DFT results

When a (11-20)-oriented surface of In2AlNAs2 (space group P3m1, No. 156) (7.9 Å thick film) is calculated with SG4, the calculated minimum direct band gap is 0.655 eV.

We ran r2SCAN+rVV10 on PbB2Se4 (space group I422) and found that its calculated minimum direct band gap is 2.317 eV.

We ran HISS on the (11-20) surface of Cd2Hg3S2Te3 (space group R3m) (8.8 Å film) and found that its calculated minimum direct band gap is 1.902 eV.

We ran HISS on a (010)-oriented surface of Pb2CdS2Se (space group P1, No. 1) (8.4 Å thick film) and found that its calculated minimum direct band gap is 2.033 eV.

When a (10-10)-oriented surface of CdZn2S2Se (space group P63mc, No. 186) (10.3 Å thick film) is calculated with HSEsol, the calculated minimum direct band gap is 2.571 eV.

We ran HSE06 on a (11-20)-oriented surface of Ca2LaBiO6 (space group R-3, No. 148) (9.0 Å thick film) and found that its calculated minimum direct band gap is 3.123 eV.

We ran HISS on orthorhombic LaYO3 and found that its calculated minimum direct band gap is 7.206 eV.

When a (11-20) film of LiBr (≈8-Å-thick layer) is calculated with HSE06, the calculated minimum direct band gap is 6.156 eV.

We ran HSE06 on a (100) film of PtSiS (~9 Å thick, outermost S replaced by Te) and found that its calculated minimum direct band gap is 0.648 eV.

We ran HLE16 on InSe2 (space group C2/m, No. 12) and found that its calculated minimum direct band gap is 1.116 eV.

When Ba4PI5 (space group C2/m, No. 12) is calculated with r2SCAN+rVV10, the calculated minimum direct band gap is 2.030 eV.

When the (110) surface of NaRaIrH6 (space group F-43m) (5.6 Å film) is calculated with HISS+SOC, the calculated minimum direct band gap is 4.303 eV.

When a (11-20)-oriented surface of ordered Mg0.5Cd0.25Zn0.25Se (space group P3m1, No. 156) (8.3 Å thick film) is calculated with r2SCAN, the calculated minimum direct band gap is 2.646 eV.

When a (010) film of MgCdZn3Te5 (about 9 Å thick (on the ordered crystal's own axes), with Se for the outermost Te) is calculated with HISS, the calculated minimum direct band gap is 2.854 eV.

We ran HSE06+D3 on ScPoBr (space group Pmmn) and found that its calculated minimum direct band gap is 1.043 eV.

We ran HSE06 on a (100)-oriented surface of HgSe (space group Pmmn, No. 59) (8.7 Å thick film) and found that its calculated minimum direct band gap is 1.382 eV. Experiment gives bulk HgSe (F-43m) a band gap of 0.0 eV (zero-gap material).

We ran GW (G₀W₀@r2SCAN) on K2Pd3Te4 (space group Fmmm) and found that its calculated minimum direct band gap is 1.276 eV.

We ran HISS+SOC on a sheet of CdI2 (space group P-3m1, No. 164) (1L) and found that its calculated minimum direct band gap is 3.797 eV. In experiments on CdI2 (P63mc), the smallest direct gap is 3.8 eV (at an unstated temperature, by optical reflectivity, on a single crystal).

When a (001)-oriented surface of RbSb (space group P212121, No. 19) (12.7 Å thick film) is calculated with vdW-DF-cx, the calculated minimum direct band gap is 0.864 eV. As measured, bulk RbSb (P212121) has a band gap of 0.88 eV.

We ran r2SCAN+D3(BJ) on a sheet of LiScI4 (space group C2/m, No. 12) (4-layer) and found that its calculated minimum direct band gap is 1.864 eV.

We ran LDA (VWN) on a sheet of Hf3S4Se2 (space group P31m, No. 157) (3-layer) and found that its calculated minimum direct band gap is 1.391 eV.

We ran HSE12 on a (10-10)-oriented surface of ordered PbSn2S1.5Se1.5 (space group P-3m1, No. 164) (7.2 Å thick film) and found that its calculated minimum direct band gap is 1.100 eV.

When FrAsH (space group C2/m, No. 12) is calculated with r2SCAN, the calculated minimum direct band gap is 0.950 eV.

When the (110) surface of Tl2TiCl2Br4 (space group C2/m) (11.5 Å film) is calculated with PBEsol, the calculated minimum direct band gap is 1.682 eV.